Calculated properties

Task: estimate the GGA-PBE result for HfSiO4 (hafnium silicate) (I4_1/amd).
Answer: volume 10.9 Å³ per atom
Experiment gives it a volume of 10.73 Å³/atom (diffraction).

Q: What does GGA-PBEsol give for hexagonal molybdenum phosphide (ε_[1-100] = +0.75%, uniaxial)?
A: The volume is 14.2 Å³ per atom.
Experiment gives unstrained MoP (P-6m2) a volume of 14.35 Å³/atom (diffraction).

Q: What does PET-OMAD-S (machine-learned potential) give for ordered Na1.5Li0.5Te (Pn-3m)?
A: The volume is 29.7 Å³ per atom.

Task: estimate the GGA-PBE result for Pd2LaGe2 (I4/mmm).
Answer: volume 20.1 Å³ per atom

Task: estimate the AM05 result for rocksalt calcium telluride.
Answer: volume 31.6 Å³ per atom
As measured, it has a volume of 31.93 Å³/atom (diffraction).

Task: estimate the MACE-MPA-0 (machine-learned potential) result for AlB2-type NbB2 (P6/mmm) (-1% uniaxial strain along [0001]).
Answer: volume 9.5 Å³ per atom

Task: estimate the MACE-MPA-0 (machine-learned potential) result for c-boron arsenide (+1.2% biaxial strain parallel to (110)).
Answer: volume 14.1 Å³ per atom
Experiment gives unstrained BAs (F-43m) a volume of 13.63 Å³/atom (diffraction).

Task: estimate the PET-OMAD-S (machine-learned potential) result for AlBaSi (P-6m2).
Answer: volume 26.9 Å³ per atom